| formula | space group | case | functional | remark | result | measured |
|---|---|---|---|---|---|---|
| tetragonal BaNi2As2 | I4/mmm | at 1.5 GPa | GGA-PBE | - | unit-cell parameter a 4.131 Å; lattice constant c 11.75 Å; density 6.702 g/cm^3; average nearest-neighbour interatomic distance 2.573 Å; minimum first-shell coordination distance d_min of As 2.359 Å; maximum distance from As to its first-shell neighbors 2.359 Å | BaNi2As2 (ThCr2Si2 type, I4/mmm) at ambient pressure: a = 4.136, c = 11.66 Å (single crystal, 200 K, single-crystal neutron diffraction) |
| Cu | Fm-3m | - | GGA-PBEsol | - | density of states N(E) averaged over approximately E_F ± 0.2 eV 0.299 states/eV per atom; ⟨v_F⟩ 10.85 10⁵ m/s; modulus of rigidity (Hill average) 60.45 GPa; Young's modulus (Voigt–Reuss–Hill average) 161.9 GPa; ν_H 0.339; polycrystalline longitudinal sound velocity 5.164 km s⁻¹ | shear modulus 46.4 GPa (annealed), Young's modulus 125 GPa (fcc), Poisson's ratio 0.35 (298 K), longitudinal speed of sound 4760 m/s (fcc) |
| cubic Ge₅C₃ | P4̄3m, no. 215 | - | PET-OMat-S (machine-learned potential) | - | modulus of rigidity (Hill average) 88.90 GPa; Young's modulus (Voigt–Reuss–Hill average) 215.7 GPa; c11 215.3 GPa; c12 80.15 GPa; c44 106.8 GPa | - |
| tetragonal Ho₂Co₂Pb | P4/mbm, no. 127 | - | GGA-PBE | - | E_form -0.25 eV/atom | - |
| HfSiO4 | Cmmm | - | GGA-PBE | - | V/N 10.4 A^3/atom | HfSiO4 (I41/amd): volume 10.73 Å³/atom (diffraction) |
| rhombohedral Ru₂Co₂NiSi₁₀ | R3m, no. 160 | -0.75% uniaxial strain along [0001] | SevenNet-0 (machine-learned potential) | - | V/N 13.8 A^3/atom | - |
| NiO | R-3m | - | GGA-PBEsol | - | modulus of rigidity (Hill average) 77.27 GPa; Young's modulus (Voigt–Reuss–Hill average) 207.9 GPa; c11 325.0 GPa; c12 166.1 GPa; c13 186.7 GPa; c33 288.9 GPa | shear modulus 89.5 GPa (trigonal, single crystal, 300 K, Hill average from single-crystal constants, ultrasonic pulse), Young's modulus 231.9 GPa (single crystal, 298 K, Voigt-Reuss-Hill average of measured pseudocubic elastic constants) |
| chalcopyrite LiInTe₂ | I4̄2d, no. 122 | +1.5% biaxial strain in the (001) plane | GGA-PBE | - | lattice strain perpendicular to the (001) planes -1.710 % | - |
| tetragonal Sr₂HfTiO₆ | P4/mmm, no. 123 | - | r²SCAN | doubtful | conduction-band effective mass 0.71 m0 | - |
| ZrI4 | P-43m | -2% biaxial strain in the (001) plane | mBJ | doubtful | conduction-band effective mass 2.34 m0 | - |
| ZrSnSSe3 | - | sheet | GGA-PBEsol | - | workfunction 5.95 eV | - |
| Mo4S3Se2Te3 | Pm | - | DFT-LDA | - | calculated smallest valence-to-conduction band gap at the same k-point 0.926 eV | - |